Simulation summary

| compound | space group | case | functional | remark | result | experimental value |
|---|---|---|---|---|---|---|
| Ta$_{2}$NbMoB$_{4}$ | Amm2 | neutral helium in an interstitial position, 24-atom supercell, referenced to the pure elements | r²SCAN+SOC | doubtful: it includes the strain energy of another functional's geometry | formation energy E$_{f}$ 6.18 eV | - |
| Sc3SiC | Pm-3m | Sn substituting for Si, 1 in 7 | DFT (r2SCAN) | - | density of electronic states g(E) within roughly 0.4 eV on either side of the Fermi level 0.427 states/eV per atom | - |
| TiPd$_{2}$ | I4/mmm | - | BEEF-vdW | - | V/N 15.8 Å³ per atom | - |
| Cs$_{2}$SrSn$_{2}$Se$_{4}$ | C2/m | - | DFT (r2SCAN) | - | average electron effective mass 0.36 mₑ | - |
| PtNiAl2 | Fm-3m | (110) surface, 10.5 Å film | hybrid DFT (HSE06) | - | E$_{vac}$ − E$_{F}$ 4.85 eV | - |
| ZrPtSSe3 | Cm | sheet, 1 layer | MS-PBEl | - | average electron effective mass 0.41 mₑ | - |
| MgScCu$_{2}$Ga$_{2}$ | P$\bar{3}$m1 | - | PET-OMat-S (machine-learned potential) | - | V/N 16.3 Å³ per atom | - |
| Pb5CdS6 | P-3m1 | - | hybrid DFT (HSE06) | - | computed widest gap in the density of states around E$_{F}$ 0.974 eV; computed HOMO-LUMO gap 0.974 eV | - |
| La2Pd2Sn | P4/mbm | - | SevenNet-l3i5 (machine-learned potential) | - | G$_{H}$ 15.01 GPa; modulus of elasticity (Hill average) 42.07 GPa; stiffness matrix element C11 87.59 GPa; stiffness matrix element C12 57.67 GPa; stiffness matrix element C13 65.74 GPa; stiffness matrix element C33 90.91 GPa | - |
| TaV5 | P2/m | - | PBEsol+SOC | - | V/N 13.8 Å³ per atom | - |
| BaScZn$_{2}$ | P4/mmm | - | EV93 | - | density of electronic states g(E) within roughly 0.2 eV on either side of the Fermi level 0.695 states/eV per atom; average Fermi velocity 4.351 10⁵ m/s | - |
| SrIrCuZn | R3m | (11$\bar{2}$0) facet, 4.3 Å thick film | r²SCAN+SOC | - | surface energy σ 1.12 J/m2 | - |
| SrNi2Ge | R-3m | - | DFT-PBEsol | - | V/N 18.6 Å³ per atom | - |
| Hf$_{3}$TiBi$_{2}$P$_{2}$ | P3m1 | (11$\bar{2}$0) facet, 3.8 Å thick film | PET-OMAD-S (machine-learned potential) | - | surface energy σ 1.16 J/m2 | - |
| rutile-type ruthenium(IV) oxide | - | - | DFT-PBEsol | - | V/N 10.3 Å³ per atom | volume = 10.45 Å³/atom (diffraction) |
| Au$_{6}$In | P4/mmm | - | DFT-PBEsol | doubtful: the k-mesh, or the interpolation on it, may be too coarse | density of electronic states g(E) within roughly 0.4 eV on either side of the Fermi level 0.318 states/eV per atom | - |
| monoclinic wolframite scandium niobate | - | (1 1 0) facet, 3.7 Å thick film | GAM | - | ionisation energy 6.89 eV | - |
| Pt$_{2}$Cu$_{3}$ | C2/m | neutral boron in an interstitial position, Pt-rich environment, 30 atoms per supercell | r²SCAN+D3(BJ)-ATM | - | formation energy E$_{f}$ 0.65 eV | - |
| Cs$_{2}$Sb$_{2}$Al$_{2}$O$_{7}$ | P$\bar{3}$m1 | (10$\bar{1}$0) facet, 9.9 Å thick film | BLYP | - | computed smallest direct gap 0.978 eV | - |
| Sc$_{2}$Zn$_{2}$Al | P4/mbm | (1 0 0) facet, 13.4 Å thick film | DFT-PBEsol | - | surface energy σ 1.58 J/m2 | - |
| Mg$_{2}$Ni$_{3}$As | R$\bar{3}$m | nickel-site copper, 1/12 substitution | DFT (LDA) | doubtful: it includes the strain energy of another functional's geometry | substitution energy 0.50 eV | - |
| HfTi$_{2}$Ge$_{2}$ | P4/mbm | (1 0 0) facet, 10.4 Å thick film | DFT (r2SCAN) | - | nearest-neighbor distance averaged over all atoms 2.630 Å; height difference between the highest and lowest nuclei in the film 8.982 Å; minimum nearest-neighbour distance 2.564 Å | - |
| Pt4SSe7 | P3m1 | - | rVV10 | - | density of electronic states g(E) within roughly 0.4 eV on either side of the Fermi level 0.273 states/eV per atom | - |
| CsK$_{2}$Au$_{2}$ | Cmc2$_{1}$ | (1 0 0) facet, 7.7 Å thick film | DFT-PBEsol | - | density of electronic states g(E) within roughly 0.2 eV on either side of the Fermi level 0.544 states/eV per atom | - |